Calculated properties

formula, space group, case, expt., method, E_vac − E_VBM [eV]
In2Ga2AlAs5, "I-4m2, no. 119", "(100) facet, slab thickness = 4.1 Å", -, LDA, 5.32
ZnSnPSb, "Cc, no. 9", "(010) facet, slab thickness = 8.4 Å", -, vdW-DF-C09, 4.85
SrLa2SnO6, "P21/c, no. 14", "(001) facet, slab thickness = 12.0 Å", -, PBEsol, 5.05
BaScAuS3, "P21/m, no. 11", "(010) facet, slab thickness = 9.8 Å", -, r2SCAN+rVV10, 5.13
Cd5S3SeTe, "Imm2, no. 44", "(010) facet, slab thickness = 4.3 Å", -, LDA, 5.48
Hg3Zn2Te5, R3m, "(11-20) surface, 6.7 Å film", -, HSE06, 5.50
Hf2N2Se, "Immm, no. 71", "(100) facet, slab thickness = 3.6 Å", -, HSE06, 5.63
Zr2TiSe6, "P-31m, no. 162", "nanosheet, 1 monolayer", -, r2SCAN+D3(BJ), 5.76
GaAl4N5, "Immm, no. 71", "(001) facet, slab thickness = 14.4 Å", -, LAK, 4.75
SrZn2P2, P-3m1, "(11-20) surface, 8.1 Å film", "SrZn2P2 (P-3m1): ionisation energy 5 eV (powder, photoelectron yield spectroscopy)", HLE16, 4.95
lead(II) oxide (PbO), "P212121, no. 19", "(100) facet, slab thickness = 7.9 Å", -, LDA, 4.86
W2Mo3S2Se8, "Cm, no. 8", "nanosheet, 1 monolayer", -, HSE06+D3(BJ), 5.73
germanium phosphide (GeP), -, nanosheet, -, LDA, 5.93
K2MgH4, "I4/mmm, no. 139", "(001) facet, slab thickness = 6.7 Å", -, HSE06, 4.13
lithium oxide (Li2O), "Fm-3m, no. 225", "(110) facet, slab thickness = 4.9 Å", -, vdW-DF3-opt1, 5.00
Ga3AlN2As2, "Cm, no. 8", "(010) facet, slab thickness = 7.1 Å", -, LDA, 5.06